First-principles data

| compound | symmetry | system | method | result | measured |
|---|---|---|---|---|---|
| Ni₄GeSi₃ | R3 | - | r²SCAN | density of states within about 0.2 eV of the Fermi level 0.314 states/eV per atom | - |
| CuGaO₂ | P3m1 | - | PBE+D3 | mean Fermi velocity 1.337 10⁵ m/s; spin polarisation near the Fermi level -31.81 %; largest spin moment on one atom 0.139 μB | - |
| LaBi₂O₄Cl | P4/mmm | - | PBE | density 7.405 g/cm³; mean distance to the nearest neighbour 2.450 Å; lattice constant a 3.988 Å; lattice constant c 9.252 Å; mean distance from the La site to its 8 nearest neighbours 2.505 Å | a = 3.955, c = 9.127 Å (X-ray and neutron powder diffraction) |
| GeSb2Se4 | I-4m2 | at 1.5 GPa | r²SCAN | volume 25 Å³ per atom | - |